Simulation summary

When wurtzite InN [P63mc] is calculated with PET-OMat-S (machine-learned potential), the elastic constant C<sub>44</sub> is 52.71 GPa, the ν<sub>H</sub> is 0.294, the empirical Vickers hardness estimate is 8.567 GPa, the longitudinal sound velocity v<sub>l</sub> (polycrystalline) is 5.408 km/s, the speed of sound (shear waves, polycrystal) is 2.921 km/s and the Debye temperature from elastic constants is 384.5 K. When it is measured, the Knoop hardness is 1140 kgf/mm² (wurtzite) and the Debye temperature is 660 K (calorimetric, fit over narrow temperature range, heat capacity Debye fit). When InN (P63mc) is measured, the C44 is 55 GPa (film, grazing-incidence inelastic x-ray scattering).

When MgZn4S4Se [R3m] is calculated with PET-MAD-S 1.6 (machine-learned potential), the elastic constant C<sub>44</sub> is 24.80 GPa, the ν<sub>H</sub> is 0.310, the longitudinal sound velocity v<sub>l</sub> (polycrystalline) is 5.232 km/s, the speed of sound (shear waves, polycrystal) is 2.747 km/s and the Debye temperature from elastic constants is 332.5 K.

We ran CHGNet 0.3.0 (machine-learned potential) on MnTi<sub>2</sub>SnO<sub>6</sub> [R3] and found that its elastic constant C<sub>44</sub> is 30.97 GPa, its ν<sub>H</sub> is 0.342, its longitudinal sound velocity v<sub>l</sub> (polycrystalline) is 5.708 km/s, its speed of sound (shear waves, polycrystal) is 2.799 km/s and its Debye temperature from elastic constants is 410.4 K.

When Li<sub>4</sub>PdCdIn<sub>2</sub> [R3m] is calculated with PET-OMAD-S (machine-learned potential), the elastic constant C<sub>44</sub> is 16.75 GPa.

When GeAs2STe3 [R3m] is calculated with LDA, the elastic constant C<sub>44</sub> is 33.97 GPa, the ν<sub>H</sub> is 0.254, the longitudinal sound velocity v<sub>l</sub> (polycrystalline) is 3.721 km/s, the speed of sound (shear waves, polycrystal) is 2.136 km/s and the Debye temperature from elastic constants is 243.3 K.

When YInTeSe [R3m] is calculated with SevenNet-l3i5 (machine-learned potential), the elastic constant C<sub>44</sub> is 9.24 GPa, the ν<sub>H</sub> is 0.311, the longitudinal sound velocity v<sub>l</sub> (polycrystalline) is 2.744 km/s, the speed of sound (shear waves, polycrystal) is 1.437 km/s and the Debye temperature from elastic constants is 149.7 K.

When InTe [R3m] (keeping the InSe lattice) is calculated with PBE+D3(BJ) (remark: doubtful), the elastic constant C<sub>44</sub> is 16.58 GPa and the ν<sub>H</sub> is 0.364.

When Al<sub>6</sub>P<sub>5</sub>As [P3m1] is calculated with SevenNet-0 (machine-learned potential), the elastic constant C<sub>44</sub> is 29.20 GPa.

When CoCu [P6<sub>3</sub>/mmc] is calculated with PET-OMat-S (machine-learned potential), the elastic constant C<sub>44</sub> is 54.11 GPa, the ν<sub>H</sub> is 0.324, the longitudinal sound velocity v<sub>l</sub> (polycrystalline) is 5.390 km/s, the speed of sound (shear waves, polycrystal) is 2.751 km/s and the Debye temperature from elastic constants is 408.7 K.

We ran MACE-MPA-0 (machine-learned potential) on La2Ni8ZnGa [P-6m2] and found that its elastic constant C<sub>44</sub> is 51.20 GPa, its ν<sub>H</sub> is 0.316, its longitudinal sound velocity v<sub>l</sub> (polycrystalline) is 4.819 km/s, its speed of sound (shear waves, polycrystal) is 2.502 km/s and its Debye temperature from elastic constants is 338.1 K.

When ordered CdS<sub>0.2</sub>Se<sub>0.8</sub> [R3m] is calculated with PET-OMat-S (machine-learned potential), the elastic constant C<sub>44</sub> is 13.40 GPa, the ν<sub>H</sub> is 0.347, the longitudinal sound velocity v<sub>l</sub> (polycrystalline) is 3.579 km/s, the speed of sound (shear waves, polycrystal) is 1.732 km/s and the Debye temperature from elastic constants is 188.4 K.

When SnO<sub>2</sub> [P3<sub>2</sub>21] (keeping the TiO<sub>2</sub> lattice) is calculated with MACE-MPA-0 (machine-learned potential), the elastic constant C<sub>44</sub> is 5.47 GPa, the ν<sub>H</sub> is 0.221, the longitudinal sound velocity v<sub>l</sub> (polycrystalline) is 1.688 km/s, the speed of sound (shear waves, polycrystal) is 1.010 km/s and the Debye temperature from elastic constants is 123.2 K. In the lab, unstrained SnO2 (P42/mnm) shows a Poisson's ratio of 0.29 (single crystal, Voigt-Reuss-Hill average of ultrasonic elastic constants) and a Debye temperature of 570 K. In the lab, unstrained SnO2 (rutile, P42/mnm) shows a longitudinal speed of sound of 6.91 km/s (polycrystal) and a transverse speed of sound of 3.818 km/s (298 K, Hill average from single-crystal constants, ultrasonic pulse).

When GeSSe [P3m1] is calculated with LDA, the elastic constant C<sub>44</sub> is 11.80 GPa.

We ran rigid-ion Morse (force field) on ordered Ca<sub>0.5</sub>Sr<sub>0.5</sub>SnO<sub>3</sub> [P4/mmm] and found that its elastic constant C<sub>44</sub> is 83.07 GPa, its ν<sub>H</sub> is 0.254, its longitudinal sound velocity v<sub>l</sub> (polycrystalline) is 6.953 km/s, its speed of sound (shear waves, polycrystal) is 3.994 km/s and its Debye temperature from elastic constants is 558.8 K.

We ran LDA on La<sub>3</sub>Al [Pm-3m] (keeping the La<sub>3</sub>In lattice) and found that its elastic constant C<sub>44</sub> is 24.70 GPa, its ν<sub>H</sub> is 0.278, its longitudinal sound velocity v<sub>l</sub> (polycrystalline) is 3.299 km/s, its speed of sound (shear waves, polycrystal) is 1.830 km/s and its Debye temperature from elastic constants is 194.2 K. Experiment gives unstrained La3Al (Pm-3m) a Debye temperature of 160 K (single crystal, calorimetric, T^3 term of the low-temperature heat capacity in 5 T).

When PdNi<sub>2</sub> [P-3m1] is calculated with PET-OMat-S (machine-learned potential), the elastic constant C<sub>44</sub> is 70.96 GPa.

When AuGaAl [F-43m] (on the lattice of CuGaAl) is calculated with GGA-PBEsol, the elastic constant C<sub>44</sub> is 38.20 GPa, the ν<sub>H</sub> is 0.440, the longitudinal sound velocity v<sub>l</sub> (polycrystalline) is 5.060 km/s, the speed of sound (shear waves, polycrystal) is 1.663 km/s and the Debye temperature from elastic constants is 225.1 K.

We ran SevenNet-0+D3(BJ) (machine-learned potential) on Li<sub>3</sub>Cl<sub>2</sub>F [I4/mmm] and found that its elastic constant C<sub>44</sub> is 26.02 GPa, its ν<sub>H</sub> is 0.210, its longitudinal sound velocity v<sub>l</sub> (polycrystalline) is 5.466 km/s, its speed of sound (shear waves, polycrystal) is 3.312 km/s and its Debye temperature from elastic constants is 453.5 K.

We ran SevenNet-l3i5+D3(BJ) (machine-learned potential) on Be<sub>2</sub>YN<sub>2</sub>Cl [P-6m2] and found that its elastic constant C<sub>44</sub> is 36.72 GPa, its ν<sub>H</sub> is 0.333, its longitudinal sound velocity v<sub>l</sub> (polycrystalline) is 7.177 km/s, its speed of sound (shear waves, polycrystal) is 3.591 km/s and its Debye temperature from elastic constants is 529.9 K.

When ZnIn<sub>2</sub>GeO<sub>6</sub> [P-6m2] is calculated with MACE-MPA-0 (machine-learned potential), the elastic constant C<sub>44</sub> is 56.54 GPa, the ν<sub>H</sub> is 0.342, the longitudinal sound velocity v<sub>l</sub> (polycrystalline) is 5.205 km/s, the speed of sound (shear waves, polycrystal) is 2.549 km/s and the Debye temperature from elastic constants is 367.3 K.

When FeCoSi [P-3m1] is calculated with PET-OMat-S (machine-learned potential), the elastic constant C<sub>44</sub> is 70.74 GPa.

We ran MACE-MPA-0 (machine-learned potential) on TiTaMoCo<sub>9</sub> [P4mm] and found that its elastic constant C<sub>44</sub> is 144.2 GPa.

We ran MACE-MPA-0 (machine-learned potential) on SrTi<sub>2</sub>SnO<sub>6</sub> [P4/mmm] and found that its elastic constant C<sub>44</sub> is 85.91 GPa.

We ran PET-OMat-S (machine-learned potential) on CdCrS<sub>2</sub> [R3m] and found that its elastic constant C<sub>44</sub> is 7.22 GPa, its ν<sub>H</sub> is 0.430, its longitudinal sound velocity v<sub>l</sub> (polycrystalline) is 4.118 km/s, its speed of sound (shear waves, polycrystal) is 1.444 km/s and its Debye temperature from elastic constants is 171.1 K.